Formula  Symmetry  Case  Method  Volume [Å³/atom]  experiment
triclinic C4H4I2  P-1, triclinic  -  rVV10  16.2  volume 16.56 Å³/atom (90 K, diffraction)
hexagonal delafossite YCuO2  -  -1.2% biaxial strain in the (10-10) plane  GGA-PBEsol  14.8  -
La2RhPt3Sn4  P-4m2  at 6 GPa  BLYP  23.1  -
hexagonal Ti6CuTeSe  P-6, hexagonal  -  r2SCAN meta-GGA  16.7  -
tetragonal CaSnTe2  P4/mmm, tetragonal  -  vdW-DF-cx  32.0  -
cubic YPdAu4  F-43m, cubic  -  r2SCAN meta-GGA  19.1  -
tetragonal Na2InBO4  I-4, tetragonal  -  PBEsol+D3  11.7  -
rhombohedral GeSb2S4  R3m, rhombohedral  -1.6% biaxial strain in the (0001) plane  rev-vdW-DF2  22.9  -
Pb7Si2C3  Cm  -  GGA-PBEsol  25.2  -
trigonal PbMgS2  P3m1, trigonal  at 2 GPa  r2SCAN meta-GGA  26.9  -
delafossite CuAlO2  R-3m  -  HSE06 hybrid DFT  10.0  volume 10.04 Å³/atom (diffraction)
cubic V3Mo5  Im-3m, cubic  -  r2SCAN+rVV10  14.6  -